Within PBEsol, anti-CdI2-type Ti2O in P-3m1 (-2% uniaxial strain along [1-100]) is found to have a volume of 11.8 Å³ per atom.
GaInCo₂Ir₂Hf₂ in #115 (ordered P-4m2 structure with 67% unlike-atom pairs) was studied in PBEsol+DMFT, where its maximum dynamically screened moment of a d shell in the paramagnetic state equals 0.308 μB, its instantaneous d-shell moment (maximum over sites) equals 1.449 μB and its mass enhancement m*/m equals 1.366.
SnPb₅S₅Se in #6 (-2% axial strain in the [100] direction) was studied in HSE06, where its lattice parameter a equals 7.212 Å, its cell length b equals 4.236 Å, its unit-cell parameter c equals 10.51 Å, its crystal density equals 7.213 g/cc, its ⟨dNN⟩ equals 2.857 Å and its shortest Se–neighbor distance in the first coordination shell equals 3.025 Å.
Experimentally, Te2I (orthorhombic, Pnma) has a density of 5.88 g/cm³. Within rev-vdW-DF2, Te₂I in #12 is found to have a crystal density of 5.556 g/cc, a ⟨dNN⟩ of 2.993 Å, a lattice parameter a of 14.49 Å, a cell length b of 4.169 Å, a unit-cell parameter c of 8.656 Å and a conventional-cell β of 119.1 °.
Within r2SCAN, AuNiCr₂ in #123 (-1.2% axial strain in the [110] direction) is found to have a volume of 14.0 Å³ per atom.
Within revTPSS, FeMn in Pm-3m (remark: doubtful: the result may owe much to the strain of another method's geometry) is found to have a largest local magnetic moment (spin contribution) of 2.063 μB.
scheelite-type HfGeO₄ was studied in SevenNet-l3i5 (machine-learned potential), where its E_f equals -2.60 eV atom⁻¹.
Within HSE06, Ta₂Zr₄SiC₄ in #12 (under an applied pressure of 4 GPa) is found to have a N(E) within ~0.4 eV of EF of 0.269 states/eV per atom.
RhPt5 in Cmmm was studied in PBEsol, where its bulk elastic modulus equals 289 GPa.
WMoLa₂N₆ in #146 (lattice fixed to that of Lu₂MoWN₆) was studied in PBEsol, where its strong-absorption onset (α = 10 μm⁻¹) equals 1.307 eV, its reflectivity R(λ = 589 nm) equals 44.58 %, its 589 nm refractive index equals 4.225, its extinction coefficient κ (λ = 589 nm) equals 1.787, its 193 nm refractive index equals 2.096 and its extinction coefficient κ (λ = 193 nm) equals 1.410.
Zn₃Pb₂MgTe₆ in #156 was studied in r2SCAN+D3(BJ), where its electron band mass equals 0.49 m_e.
Within PBEsol+U, Fe₂Ba₂O₅ in #123 (spin spiral, turn angle 90°) is found to have a magnetic moment per atom of 0.00 μ_B/atom.
InAl5As5Sb in Cm (on the lattice of InAl5P5Sb) was studied in AM05, where its hole conductivity effective mass (directional harmonic mean) equals 0.243 m_e.
B₂Al₆N₄Sb₃As in #8 was studied in PBEsol, where its crystal density equals 4.120 g/cc, its ⟨dNN⟩ equals 1.998 Å, its lattice parameter a equals 12.28 Å, its cell length b equals 8.271 Å, its unit-cell parameter c equals 6.259 Å and its conventional-cell β equals 120.4 °.
In₂Sn₂Te₅ in #164 was studied in r2SCAN+rVV10 (remark: doubtful: two programs disagree under rev-vdW-DF2), where its volume equals 31.7 Å³ per atom.
Within PBEsol, Ru₇Rh in #225 is found to have a volume of 13.4 Å³ per atom.
Measurements on C14H10N4O4 (P-1) at ambient pressure find a volume of 10.53 Å³/atom (298 K, diffraction). C₁₄H₁₀N₄O₄ in #2 (under an applied pressure of 0.5 GPa) was studied in rVV10, where its volume equals 9.8 Å³ per atom.
rocksaline MoMgN₂ (+3% biaxial strain parallel to (0001), zero out-of-plane strain) was studied in PBEsol, where its ⟨dNN⟩ equals 2.155 Å, its shortest Mo–neighbor distance in the first coordination shell equals 2.143 Å and its longest Mo–X distance (X = first-shell neighbor) equals 2.143 Å.
PbGe₂SeTe₂ in #139 was studied in PBEsol, where its E_f equals -0.21 eV atom⁻¹.
InB₄N₂P₃ in #160 was studied in r2SCAN+rVV10, where its volume equals 11.2 Å³ per atom.
Within r2SCAN, Fe₂CuAuO₄ in #187 ((0001) plane strained biaxially by +2.4%) is found to have a magnetic moment per atom of 1.25 μ_B/atom.
Within PBEsol, TiMnIrCu in P42/mmc is found to have a magnetic moment per atom of 0.64 μ_B/atom.
Within PBEsol, HgZnGe₂P₃As in #1 is found to have an electron band mass of 0.04 m_e.
Within r2SCAN, Ga₃In₃PSb₅ in #25 ((001) plane strained biaxially by -1.2%) is found to have a volume of 25.0 Å³ per atom.